1. trigonal Ti2WSiC4 (No. 156), tantalum incorporated on the tungsten sublattice, sublattice concentration 1/4: optB86b-vdW density of states within about 0.4 eV of the Fermi energy 0.281 states/eV per atom
2. YZr2Zn (P4mm), neutral Zr vacancy (next to 1 Y, 4 Zn and 8 Zr), 32-atom cell: r²SCAN density of states within about 0.4 eV of the Fermi energy 0.956 states/eV per atom
3. La2ZnVO6 (R-3), (11-20) surface, 11.1 Å film: r2SCAN+D3(BJ) ionization potential (IP) 4.30 eV
4. trigonal TaMo2N3 (tantalum molybdenum nitride) (No. 162): PET-MAD-S 1.6 (machine-learned potential) minimum optical phonon frequency ω_min at the Γ point (imaginary modes negative) 113.0 cm-1
5. Ir2Al3 (P-3m1): r²SCAN density of states within about 0.4 eV of the Fermi energy 0.463 states/eV per atom
6. LaPd2GaGe (P4/nmm): HISS density of states within about 0.4 eV of the Fermi energy 0.521 states/eV per atom
7. CaGa2SiN4 (I-42m), (100) surface, 7.4 Å film: DFT-LDA electron affinity χ 5.37 eV
8. orthorhombic perovskite AlScO3(100), 5.2 Å thick film: GGA-PBEsol ionization potential (IP) 5.93 eV
9. cubic Nb-Rh compound Nb15Rh (No. 221), zirconium incorporated on the niobium sublattice (site 4 of 4), sublattice concentration 1/30: GGA-PBEsol ΔE_sub 0.29 eV
10. scheelite-type HfGeO4, rhenium incorporated on the hafnium sublattice, sublattice concentration 1/10: HSE calculated width of the largest electronic gap close to EF 2.811 eV, calculated gap between the highest occupied and lowest unoccupied levels 2.811 eV, net spin magnetization integrated over the cell 1 μ_B, largest atomic spin magnetic moment 0.645 μ_B
11. tetragonal BaPtGe3 (barium platinum germanide) (No. 107): PET-OMAD-S (machine-learned potential) mean atomic volume 21.1 Å3/atom [lab value: volume 21.31 Å³/atom (293 K, diffraction)]
12. cubic Pd-Cu compound Pd3Cu(111) (No. 221), 11.0 Å thick film: HISS electron work function 5.22 eV
13. orthorhombic Hf4O (hafnium oxide) (No. 43), (010) slab, 13.9 Å thick film: HISS density of states within about 0.2 eV of the Fermi energy 0.528 states/eV per atom
14. rhombohedral V-Mo compound V6Mo(11-20) (No. 148), 11.1 Å thick film: SCAN+rVV10 density of states within about 0.2 eV of the Fermi energy 1.439 states/eV per atom
15. cubic Co4B6O13 (No. 217): PBEsol+SOC (remark: not the ground state) largest atomic spin magnetic moment 2.548 μ_B, magnitude of the largest atomic orbital magnetic moment 0.184 μ_B
16. tetragonal Zr-Nb-Pd compound Zr2NbPd(110) (No. 123), 4.7 Å thick film: r2SCAN+SOC (remark: doubtful: it includes the strain energy of another functional's geometry) E_surf 1.74 J/m²